* Li<sub>2</sub>TeS<sub>3</sub> (P2<sub>1</sub>/c, monoclinic), (001)-oriented surface, 7.7 Å thick: DFT (r2SCAN) IP 5.79 eV
* Ge<sub>9</sub>Si<sub>5</sub> (Imm2, orthorhombic), Ge-site P (P<sub>Ge</sub>) (site 1 of 9), site fraction 1/18: DFT-PBEsol theoretical HOMO-LUMO energy gap ΔE<sub>HL</sub> 0.000 eV
* Hf<sub>3</sub>ZrO (Pm-3m, cubic), O-site S (S<sub>O</sub>), site fraction 1/8: DFT (LDA) (remark: doubtful: it includes the strain energy of another functional's geometry) substitution energy 3.74 eV
* Cr<sub>4</sub>AlTe<sub>8</sub> (F-43m, cubic), (001)-oriented surface, 16.6 Å thick: DFT (r2SCAN) vacuum work function 5.22 eV
* CaSc2Pd2 (P4/mbm), (100) surface, 11.7 Å film: r²SCAN+SOC vacuum work function 3.61 eV
* Rb5AuO2Te (P4/mmm): PBEsol+D3(BJ) ΔH<sub>f</sub> -1.09 eV atom⁻¹
* Mg<sub>3</sub>Sn<sub>5</sub>O<sub>8</sub> (Cmm2, orthorhombic), 2D sheet, 2L: HLE17 (remark: doubtful) EA 3.39 eV
* CdGeO<sub>3</sub> (cadmium metagermanate) (C2/c, monoclinic), (001)-oriented surface, 10.5 Å thick: r²SCAN+D3(BJ) EA 4.88 eV
* BaCu<sub>3</sub>O<sub>4</sub> (Cmmm, orthorhombic), Ba-site Lu (Lu<sub>Ba</sub>), site fraction 1/4: BEEF-vdW (remark: doubtful: the moment doesn't fit the electron count, so bands are partly filled on this k-mesh) net μ<sub>spin</sub> per cell 3.258 Bohr magnetons, largest local magnetic moment (spin contribution) 0.380 Bohr magnetons
* Ca<sub>4</sub>BiSb<sub>3</sub>O<sub>14</sub> (C2/m, monoclinic): DFT-PBEsol m<sub>e</sub>* 0.33 mₑ
* SrZnO2 (P3121), (10-10) surface, 6.5 Å film: DFT (LDA) theoretical min. direct gap 2.292 eV [experiment: SrZnO2 (Pnma): band gap = 3.95 eV (nanostructure, optical absorption edge)]
* IrPtNi4Al6 (P1), Hg substituting for Al (site 4 of 6), 1 in 18: DFT (r2SCAN) a-axis length 2.921 Å, b lattice parameter 6.551 Å, unit-cell edge length c 8.352 Å, average distance from the dopant site to its 13 nearest neighbors 2.777 Å, relative change in volume per atom 1.732 %